DFT results

formula	space group	case	method	remark	result	measured
tetragonal Ba<sub>2</sub>SrRuO<sub>6</sub>	I4/m, No. 87	-	SevenNet-l3i5 (machine-learned potential)	not the ground state; without LO-TO splitting	highest zone-center phonon 686 cm⁻¹	-
RuPdAl2	P4/mmm	-	PET-OMAD-S (machine-learned potential)	-	elastic Debye temperature 481.5 K	-
hexagonal TiRhGa	P6<sub>3</sub>/mmc, No. 194	-	DFT-PBEsol	-	phonon-limited resistivity at 300 K 23.1 μΩ cm	-
rhombohedral Pb<sub>4</sub>SnSe<sub>3</sub>Te<sub>2</sub>	R3m, No. 160	-	DFT-PBEsol	-	lowest optical phonon at the zone centre (negative if imaginary) 27.67 cm⁻¹	-
cubic PdTl<sub>2</sub>F<sub>6</sub>	Fm-3m, No. 225	-2.25% [110] uniaxial strain	hybrid DFT (HSE06)	-	calculated smallest direct gap 3.027 eV	-
Zn4Sb2IBr	I-4	-	PET-OMAD-S (machine-learned potential)	-	formation energy -0.25 eV per atom	-
rhombohedral Sr<sub>4</sub>OSe<sub>3</sub>	R-3m, No. 166	-	SevenNet-l3i5 (machine-learned potential)	-	volume 27.5 Å³ per atom	-
Cu2HgSnSe2Te2	Fmm2	+1% uniaxial strain along [010]	DFT (r2SCAN)	-	lowest optical phonon at the zone centre (negative if imaginary) 30.86 cm⁻¹	-
Ti2ZrAl6	P6/mmm	-	PET-OMat-S (machine-learned potential)	-	formation energy -0.34 eV per atom	-
monoclinic Al<sub>2</sub>GaB<sub>2</sub>P<sub>5</sub>	Cm, No. 8	-	r2SCAN+rVV10	-	volume 16.5 Å³ per atom	-
monoclinic Ag<sub>3</sub>AlGa<sub>2</sub>O<sub>6</sub>	C2/m, No. 12	-	DFT-PBEsol	-	lattice constant a 5.111 Å; lattice constant b 8.852 Å; lattice constant c 6.379 Å; density 6.998 g/cm³; mean distance to the nearest neighbour 1.976 Å; β of the conventional cell 105.5 °	-
monoclinic AuBiO<sub>2</sub>	C2/m, No. 12	-	DFT (r2SCAN)	-	static dielectric constant 25.1	-
tetragonal AgCu<sub>2</sub>SbTe<sub>4</sub>	I-42m, No. 121	under an applied pressure of 2 GPa	r2SCAN+SOC	-	volume 28.5 Å³ per atom	-
V5Si	Cmmm	-	SOGGA	-	volume 12.7 Å³ per atom	-
rhombohedral Mo<sub>2</sub>Si<sub>3</sub>C<sub>5</sub>	R3m, No. 160	-1.5% strain along [0001], no Poisson relaxation	DFT-PBEsol	without LO-TO splitting	highest zone-center phonon 814 cm⁻¹	-
CuPt-ordered GaAlAs<sub>2</sub>	R3m, No. 160	under an applied pressure of 0.5 GPa	DFT (r2SCAN)	-	volume 22.7 Å³ per atom	-
triclinic AgCuCdSnSe<sub>3</sub>S	P1, No. 1	-	DFT (r2SCAN)	-	volume 25.3 Å³ per atom	-
monoclinic Sb<sub>2</sub>O<sub>3</sub>	P2<sub>1</sub>/c, No. 14	biaxial ε<sub>∥</sub> = -2.4%, (010) plane	r2SCAN+D3(BJ)	doubtful: it relaxed to a cell whose proportions differ from the given one's by over 8%; without LO-TO splitting	highest zone-center phonon 700 cm⁻¹	unstrained Sb2O3 (Pccn): highest zone-centre phonon = 683.3 cm⁻¹ (powder, Raman)
MoSi2-type Ti<sub>2</sub>Pd	I4/mmm, No. 139	-	rev-vdW-DF2	-	calculated band gap 0.00 eV	-
monoclinic Tl<sub>2</sub>ZrBr<sub>6</sub>	C2/m, No. 12	-	hybrid DFT (HSE06)	-	calculated smallest direct gap 3.722 eV	-
hexagonal HfAuAl	P-6m2, No. 187	-	DFT-PBEsol	without LO-TO splitting	highest zone-center phonon 337 cm⁻¹	-
cubic Au<sub>3</sub>VSe<sub>4</sub>	P-43m, No. 215	-	DFT-PBEsol	-	bulk modulus 36 GPa	-
trigonal Sn<sub>2</sub>TeSe<sub>6</sub>	P-31m, No. 162	-	r2SCAN+D3(BJ)	-	volume 27.0 Å³ per atom	-
cubic La<sub>3</sub>SnP<sub>4</sub>	Pm-3m, No. 221	-	DFT-PBEsol	-	formation energy -1.08 eV per atom	-